Calculated properties

full-Heusler ScPd2Sn / LDA / density of states within about 0.2 eV of the Fermi level: 0.480 states/eV per atom / mean Fermi velocity: 4.895 10⁵ m/s / shear modulus (Hill average): 36.36 GPa / Young's modulus (Hill average): 101.2 GPa / elastic constant C11: 172.8 GPa / elastic constant C12: 147.6 GPa
palladium, (001) plane strained biaxially by +2.25% / r²SCAN / density of states within about 0.2 eV of the Fermi level: 1.985 states/eV per atom / mean Fermi velocity: 3.008 10⁵ m/s / Drude plasma energy (mean over directions): 7.333 eV / Drude plasma energy (in the basal plane): 7.337 eV / Drude plasma energy (along c): 7.326 eV / resistivity times mean free path, ρλ (mean over directions): 4.418 10⁻¹⁶ Ω m² [measured: unstrained Pd (Fm-3m): plasma energy = 5.46 eV (Drude fit by eye to infrared optical constants), plasma energy = 6.5 eV (crystalline, Drude fit), plasma energy = 5.5 eV]
NiIn2 in I4/mcm / LDA / density of states within about 0.2 eV of the Fermi level: 0.426 states/eV per atom
Hf2CSn MAX phase in P63/mmc / WC / density of states within about 0.2 eV of the Fermi level: 0.373 states/eV per atom
Ti2AlC MAX phase, (0001) plane strained biaxially by -2% / LDA / density of states within about 0.2 eV of the Fermi level: 0.366 states/eV per atom / energy relative to the unstrained cell: 13.35 meV/atom / mean in-plane stress, positive in tension: -7.995 GPa
rock-salt scandium monoarsenide in Fm-3m / PW91 / density of states within about 0.2 eV of the Fermi level: 0.134 states/eV per atom
rock-salt ScSb in Fm-3m / r²SCAN / density of states within about 0.2 eV of the Fermi level: 0.144 states/eV per atom
CuAl in P63/mmc, keeping the AgAl lattice / LDA / density of states within about 0.2 eV of the Fermi level: 0.358 states/eV per atom / mean Fermi velocity: 7.860 10⁵ m/s